Simulation summary

Cr1 Ni1 Si2 in R3 by r2SCAN (remark: the magnetic order is undecided) -> net magnetization 0.2 μB/atom
In2F3 in C2/m by r2SCAN+rVV10 -> cell volume per atom 17 Å^3/atom
Ge1 O2 Zn1 in R3m by r2SCAN -> calculated electronic band gap 1.2 eV
Gd1 Ni1 O2 in C2/m by r2SCAN+U (remark: not an altermagnet) -> maximum spin polarization of the current over all directions 0.00 %, maximum altermagnetic splitting ΔE_max 0.00 eV, avg. altermagnetic splitting ΔE_avg 0.000 eV
Cu2 Li1 O2 in Pnma by r2SCAN+U -> modulus of elasticity in shear 48 GPa, Young's modulus 124 GPa
NbGe3 in I4/mmm by r2SCAN -> calculated electronic band gap 0.0 eV
In1 Mo6 O6 in P-31m by r2SCAN -> ρ_calc 6.81 g/cm³, atomization energy per atom 5.47 eV/atom, total DOS at the Fermi energy 0.187 per eV per atom
La2Sn2Te in I4/mmm by r2SCAN -> modulus of elasticity in shear 28 GPa, Young's modulus 72 GPa
Ni3 Te5 in P63/mmc by r2SCAN+rVV10 -> ρ_calc 7.84 g/cm³, atomization energy per atom 3.63 eV/atom, total DOS at the Fermi energy 0.468 per eV per atom
SrAlO(AsO4) in C2/c by r2SCAN+rVV10 -> modulus of elasticity in shear 49.2 GPa, Young's modulus 131 GPa
Al9 Mn2 in Amm2 by r2SCAN -> cell volume per atom 15 Å^3/atom
ordered SrSn0.5Ge0.5 in Amm2 by r2SCAN+rVV10 -> energy released on N2 uptake 1.93 eV per molecule
Cu20 Fe2 O13 in R-3m by r2SCAN+U -> cell volume per atom 12 Å^3/atom
NaCaYTe3 in P3m1 by HSE06 -> calculated direct band gap 2.20 eV, calculated SOC-corrected band gap 1.34 eV
Bi2 Te5 W1 in P3 by r2SCAN+rVV10 -> E_form -0.1 eV/atom
caesium oxide (Cs2O) in Fm-3m, (210)-oriented surface by r2SCAN (remark: perhaps lowered by a distortion) -> surface formation energy 0.2 J m⁻²
Ta2PtSn3 in Pmma by r2SCAN -> ρ_calc 10.02 g/cm³, signed distance to the hull of all other phases (positive above) 117 meV per atom, atomization energy per atom 5.40 eV/atom, total DOS at the Fermi energy 0.44 per eV per atom
Ga1 Ge1 Sb1 in P-3m1 by r2SCAN+rVV10 -> E_form -0.1 eV/atom
Al2 C1 in P-3 by r2SCAN -> cell volume per atom 13 Å^3/atom
As1 C6 Fe4 Ge1 Ti6 in Pmm2 by r2SCAN -> net magnetization 0.0 μB/atom
BiSI in P3m1 by HSE06 -> calculated direct band gap 2.62 eV, calculated SOC-corrected band gap 1.27 eV; vs expt.: BiSI (Pnma): smallest direct gap = 1.63 eV (room-temperature photoluminescence peak), optical gap = 1.58 eV (light polarised E perpendicular to c)
Fe2 Mo3 Na4 O14 in R3m by r2SCAN+U -> ρ_calc 3.79 g/cm³, signed distance to the hull of all other phases (positive above) 51 meV per atom
CmNi in Cmcm, (111) surface by r2SCAN -> surface formation energy 1.1 J m⁻²
scheelite-type zirconium germanate by r2SCAN -> ρ_calc 6.02 g/cm³, signed distance to the hull of all other phases (positive above) -15 meV per atom, atomization energy per atom 6.29 eV/atom